Within PBE+D3, CdMgO4Zn2 (R3m) is found to have a harmonic average of the effective mass of holes over crystal directions of 0.662 m_e.
Within HSE06@PBE, Hf3N4O6Zr3 (Cm) (+2.25% shear deformation between [001] and [100]) is found to have a calculated energy gap of 4.2 eV.
MgSeSnTe (P-6m2) (at 1.5 gigapascals) was studied in LDA, where its electronic density of states near the Fermi level (within about 0.2 eV) equals 0.514 states/eV per atom.
Experiment gives GaN (P63mc) a volume of 11.52 Å³/atom (diffraction). Within PET-OMat-S+D3(BJ) (machine-learned potential), α-GaN is found to have an average volume per atom of 12 Å³/atom.
Within r²SCAN, orthorhombic Ba2Cu3LaO7 ((001) biaxial strain, ε_∥ = +3%, ε_⊥ = 0) is found to have a nearest-neighbor distance averaged over all atoms of 2.153 angstrom, a shortest Ba nearest-neighbour distance of 2.854 angstrom and a distance from Ba to its farthest first-shell neighbor of 2.988 angstrom.
Within PBE+D3(BJ), HfS4Sn (P-3m1) is found to have an average volume per atom of 22 Å³/atom.
cubic Cs3Sb (Fm-3m) (at 1 GPa) was studied in GGA-PBEsol, where its CBM effective mass equals 0.38 m_e.
Within LDA, Zr2PtNiSi4 (Pm) (on the lattice of Ti2PtNiSi4) is found to have an electronic density of states near the Fermi level (within about 0.2 eV) of 0.295 states/eV per atom.
Within MACE-MPA-0 (machine-learned potential), NiSc3Si3 (C2/m) ((001) biaxial strain, ε_∥ = -4.5%, ε_⊥ = 0) is found to have a strain energy per atom of 58.25 meV atom⁻¹ and a mean in-plane normal stress in the tension-positive convention of -13.96 GPa.
Within GGA-PBE, AsFHg2 (R3m) (at 2 gigapascals) is found to have a lattice constant a of 4.450 angstrom, a cell length c of 17.21 angstrom, a density ρ of 8.357 g/cm³ and a nearest-neighbor distance averaged over all atoms of 2.524 angstrom.
Within PET-OMat-S (machine-learned potential), F4MgNi (Cmmm) is found to have a lowest optical phonon frequency at Γ (imaginary shown as negative) of 47.72 cm^-1.
C8Hf3Si5 (P-4) was studied in r²SCAN, where its harmonic average of the effective mass of holes over crystal directions equals 0.887 m_e.
ordered In0.5Sc0.5N (P3m1) was studied in LDA (remark: without LO-TO splitting), where its highest Γ-point phonon frequency equals 574 cm^-1.
Experimentally, RuTi (Pm-3m) has a volume of 14.47 Å³/atom (diffraction). CsCl-type RuTi was studied in GGA-PBEsol, where its average volume per atom equals 14 Å³/atom.
ordered In0.75Ga0.25Sb (P-43m) was studied in GGA-PBEsol, where its calculated energy gap equals 0.0 eV.
Within GGA-PBE, Mg4P8SiSn3 (P3m1) (remark: without LO-TO splitting) is found to have a highest Γ-point phonon frequency of 499 cm^-1.